Calculated properties

MgVO3 [R-3], spins alternating (10-10) planes by r²SCAN -> atomic volume 10.0 Å³ per atom; vs lab value: MgVO3 (Cmmm): volume 13.88 Å³/atom (diffraction)
triclinic niobium trisulfide by HSE06+D3 -> atomic volume 19.0 Å³ per atom
InCu4Ca [F-43m, #216], external pressure of 4 GPa by r²SCAN -> atomic volume 15.0 Å³ per atom
Mn2LaGeSi [I4mm, #107], +0.5% (001) biaxial strain by PET-OMat-S (machine-learned potential) -> atomic volume 17.7 Å³ per atom
kesterite-type ZnCu2GeTe4 by vdW-DF -> atomic volume 30.8 Å³ per atom
Ag3Pt2 [I4/mmm, #139] by r²SCAN -> atomic volume 16.3 Å³ per atom
C10H2Cl2O2S2 [P21/c, #14], external pressure of 4 GPa by rVV10 -> atomic volume 11.8 Å³ per atom; vs lab value: C10H2Cl2O2S2 (P21/c) at ambient pressure: volume 14.55 Å³/atom (100 K, diffraction)
YBa5C6 [C2/m, #12], uniaxial strain ∥ [010]: +0.75% by PBEsol -> atomic volume 22.4 Å³ per atom
Au7Ge [Fm-3m] by r²SCAN+rVV10 -> atomic volume 17.5 Å³ per atom
B4NP2As [P3m1], at 7.5 GPa by MS1 -> atomic volume 10.4 Å³ per atom
Ta4Fe2NiPdSn4 [I-4] by HSEsol -> atomic volume 17.5 Å³ per atom
Cu4Nb [I4/m, #87] by r²SCAN -> atomic volume 12.8 Å³ per atom
C4H12P10S8 [P-1, #2], external pressure of 2 GPa by MACE-MPA-0+D3(BJ) (machine-learned potential) -> atomic volume 14.5 Å³ per atom
ordered Mg0.5Zn0.5PbS2 [I-4, #82], external pressure of 4 GPa by PET-OMAD-S (machine-learned potential) -> atomic volume 21.2 Å³ per atom
C4S6 [P21/c], at 3 GPa by r²SCAN+D3(BJ) -> atomic volume 16.2 Å³ per atom
RhKCs2Cl6 [Fm-3m, #225] by r²SCAN -> atomic volume 30.1 Å³ per atom
VTaIn6O8 [Pmm2, #25], +1.6% (001) biaxial strain by r²SCAN -> atomic volume 19.4 Å³ per atom
ordered Mo0.5W0.5Pt2 [C2/m, #12], -0.8% (100) biaxial strain by EAM (force field) -> atomic volume 15.6 Å³ per atom
ZrTeSe4 [C2/m, #12] by rev-vdW-DF2 -> atomic volume 26.6 Å³ per atom
AgAuCl6 [P312, #149], +0.75% (0001) biaxial strain by PET-MAD-S 1.6 (machine-learned potential) -> atomic volume 23.9 Å³ per atom
RuNi3Ge2Si2 [Amm2], +1% uniaxial strain along [010] by PBEsol -> atomic volume 12.5 Å³ per atom
Cu2Ag2Ni3 [C2/m, #12] by MACE-MPA-0 (machine-learned potential) -> atomic volume 13.4 Å³ per atom
Al5Cu2Ni2Pt [P4mm, #99] by PBEsol -> atomic volume 12.7 Å³ per atom
PtRu2Zr3 [P4/mmm, #123] by PET-OMat-S (machine-learned potential) -> atomic volume 18.0 Å³ per atom
LaCdGa [P63/mmc] by HSE06 -> atomic volume 25.8 Å³ per atom
In3Ru [P42/mnm, #136], -1.5% (110) biaxial strain by PET-MAD-S 1.6+D3(BJ) (machine-learned potential) -> atomic volume 21.5 Å³ per atom
FeLaSi3 [I4mm, #107], uniaxial strain ∥ [110]: -4.5% by r²SCAN -> atomic volume 16.5 Å³ per atom
InGaPSb [R3m], +3% uniaxial strain along [11-20] by r²SCAN -> atomic volume 27.8 Å³ per atom
IrIn3O6 [R-3, #148] by PBEsol -> atomic volume 12.7 Å³ per atom
tantalum dioxide [P-3m1, #164] by LDA -> atomic volume 12.1 Å³ per atom; vs lab value: TaO2 (I41/a): volume 11.31 Å³/atom (diffraction)
NiPt2 [P-3m1, #164] by WC -> atomic volume 13.8 Å³ per atom
CuNb13O33 [C2/m] by PBEsol -> atomic volume 14.1 Å³ per atom; vs lab value: volume 14.04 Å³/atom (294 K, diffraction)